Calculations on monoclinic Pd₁₀CdIn (C2/m) with r²SCAN yield a cell volume per atom of 16 Å³ per atom. Calculations on tetragonal CaLaS₂ (P4/mmm) with LDA yield a cell volume per atom of 23 Å³ per atom. Experiment gives ZnWO4 (P2/c) a volume of 11.07 Å³/atom (293 K, diffraction). Calculations on tetragonal ZnWO₄ (I4₁/a) with PBEsol yield a cell volume per atom of 11 Å³ per atom. Calculations on monoclinic In₅BiS₂Se₂Te₅ (Cm) with rVV10 yield a cell volume per atom of 31 Å³ per atom.